Calculated properties

PBEsol+SOC predicts that Cs$_{2}$LiCrBr$_{6}$ [P$\bar{3}$m1] has a largest local spin magnetic moment μ$_{spin}$ of 2.915 μB and a maximum magnitude of the site-projected orbital moment of 0.023 μB.
MACE-MPA-0 (machine-learned potential) predicts that Nb$_{2}$Co$_{3}$Cu [Ama2] has a cell volume per atom of 13.0 Å^3/atom.
DFT-PBEsol gives In$_{2}$ZrTiF$_{10}$ [Cm] a cell volume per atom of 19.9 Å^3/atom.
vdW-DF-cx predicts that the $\mathrm{V_{N}}^{0}$ defect (site 2 of 4) in ZrTi$_{4}$NbN$_{6}$ [P2/m] (supercell size: 24 atoms, reference: pure elements) (remark: doubtful: it includes the strain energy of another functional's geometry) has a formation enthalpy of 3.13 eV.
revPBE0 gives Ba$_{4}$HfO$_{6}$ [R$\bar{3}$c] a theoretical largest eigenvalue gap in the neighborhood of the Fermi level of 5.351 eV and a theoretical energy gap between occupied and unoccupied states of 5.351 eV.
MS-PBEl gives a (100) slab of perovskite CaNbO$_{3}$ (film 11.3 angstroms in thickness) (remark: doubtful: it includes the strain energy of another functional's geometry) a specific surface energy of 1.17 J/m^2.
DFT-r2SCAN predicts that a (010) slab of Ti$_{4}$In (approximately 8 Å in thickness, {001}-oriented in the parent tetragonal frame, aluminum in place of the outermost indium) (remark: doubtful) has an E$_{vac}$ − E$_{F}$ of 3.84 eV.
HSEsol gives a (10$\bar{1}$0) slab of Ti$_{6}$CuGa$_{2}$ [P$\bar{6}$2m] (film 18.8 angstroms in thickness) an E$_{vac}$ − E$_{F}$ of 4.08 eV.
r2SCAN+D3(BJ) predicts that vanadium incorporated on the Hf sublattice in HfZr$_{2}$SnSe$_{8}$ [P$\bar{3}$m1] (1-in-4 replacement) has a theoretical energy gap between occupied and unoccupied states of 0.000 eV.
LC-ωPBE gives 3R β-CuCNS a theoretical largest eigenvalue gap in the neighborhood of the Fermi level of 8.399 eV and a theoretical energy gap between occupied and unoccupied states of 8.399 eV. When it is measured, the band gap is 3.6 eV (beta, hexagonal (rhombohedral), powder, UV-visible absorption).
DFT-PBEsol predicts that the $\mathrm{V_{Cl}}^{0}$ defect (6-fold site) in CsCl$_{2}$ [I4/mmm] (chlorine-rich, 30 atoms/cell) has a formation enthalpy of 1.20 eV.
r2SCAN+rVV10 predicts that a (0001) slab of Mg$_{2}$In$_{3}$ [R$\bar{3}$m] (film 12.2 angstroms in thickness) has an E$_{vac}$ − E$_{F}$ of 4.22 eV.
DFT-PBEsol predicts that Pt$_{6}$Cu$_{5}$Sb [Immm] has a bulk elastic modulus of 215 GPa.
DFT-HSE06 predicts that the $\mathrm{Ge_{S}}$ defect (site 1 of 3) in alpha′-gallium(III) sulfide [Cc] (1-in-24 replacement) (remark: doubtful) has a theoretical largest eigenvalue gap in the neighborhood of the Fermi level of 1.481 eV. In the lab, undoped Ga2S3 (Cc) shows a band gap of 3.2 eV.
DFT-HSE06 gives the (11-20) surface of CoAuIn [P3m1] (4.4 Å film) an E$_{vac}$ − E$_{F}$ of 4.36 eV.
EAM (force field) predicts that Pt$_{2}$NiAg [P4/mmm] has a lowest zone-centre optic mode frequency (negative when imaginary) of 67.88 cm⁻¹.
DFT-r2SCAN gives the (010) surface of Ba2In [Pnma] (8.8 Å film) a mean nearest-neighbour (NN) spacing of 3.506 Å, a film thickness measured between the outermost atomic centers of 6.385 Å and a minimum distance between any two atoms of 3.426 Å.
OFR2 gives the $\mathrm{Sb_{Sn}}$ defect in fluorite-type PtSn$_{2}$ [Fm$\bar{3}$m] (1-in-16 replacement) (remark: doubtful: it includes the strain energy of another functional's geometry) a substitution energy of 0.46 eV.
HISS predicts that the (001) surface of NpN [Fm-3m] (4.8 Å film) has a theoretical band gap of 0.00 eV. Measurements on bulk NpN (NaCl type, Fm-3m) find a band gap of 0 eV (metallic, no gap).
r2SCAN+SOC predicts that VMo$_{2}$ [Cmcm] has a theoretical band gap of 0.00 eV.
DFT-HSE06 predicts that the $\mathrm{Zn_{Mg}}^{0}$ defect in MgHfCuZn [F$\bar{4}$3m] (32-atom simulation cell) has an electronic DOS in a window of about ±0.4 eV centered on the Fermi energy of 0.294 states/eV per atom.
DFT-r2SCAN predicts that barium metaniobate [Pbam] has an a of 6.129 Å, a lattice parameter b of 10.47 Å and a unit-cell edge length c of 3.898 Å.
DFT-HSE06 predicts that Cu$_{2}$FeAlO$_{4}$ [P$\bar{3}$m1] has a theoretical band gap of 1.58 eV.
DFT-r2SCAN predicts that the $\mathrm{V_{Sb}}^{0}$ defect (next to 1 Al and 3 In) in In$_{5}$Al$_{2}$As$_{4}$Sb$_{3}$ [Cm] (28-atom simulation cell) has a mean outward displacement of first-shell atoms from the defect site of -0.270 Å and a maximum atomic displacement in the host lattice of 0.583 Å.
DFT-HSE06 predicts that the (110) surface of Mn2Au3Al [P4mm] (7.1 Å film) (remark: doubtful) has a spin polarization near E$_{F}$ of 0.06 %.
DFT (LDA) gives the $\mathrm{Ge_{Ga}}$ defect (9-fold site) in Mg$_{2}$Ga [P31c] (1-in-18 replacement) (remark: doubtful: the cells may differ in a second way, such as a distortion that only some of them made, so their differences needn't come from the stated change) an electronic DOS in a window of about ±0.4 eV centered on the Fermi energy of 0.333 states/eV per atom.
SevenNet-0 (machine-learned potential) gives the $\mathrm{Zn_{S}}^{0}$ defect (next to 3 Al and 1 Zn) in ZnAl$_{5}$S$_{8}$ [I$\bar{4}$m2] (supercell size: 28 atoms, reference: pure elements) a formation enthalpy of 3.61 eV.
HSEsol gives NaLuSeS [P2/m] a theoretical band gap of 2.84 eV.
r2SCAN+D3(BJ)-ATM predicts that the $\mathrm{S_{C}}$ defect in rock-salt tantalum carbide [Fm$\bar{3}$m] (1-in-27 replacement) has an electronic DOS in a window of about ±0.4 eV centered on the Fermi energy of 0.314 states/eV per atom.
SevenNet-l3i5+D3(BJ) (machine-learned potential) predicts that MgCd$_{2}$ZnS$_{4}$ [R3m] has a lowest zone-centre optic mode frequency (negative when imaginary) of 31.01 cm⁻¹.
DFT-PBEsol gives Y$_{5}$GaAl$_{4}$ [P4/mmm] a cell volume per atom of 22.5 Å^3/atom.
GW (G0W0@PBE) predicts that a neutral In-on-Ga antisite defect in orthorhombic InGaAl2P4 [Pmm2] (64-atom cell) has a theoretical largest eigenvalue gap in the neighborhood of the Fermi level of 1.853 eV and a theoretical energy gap between occupied and unoccupied states of 1.853 eV.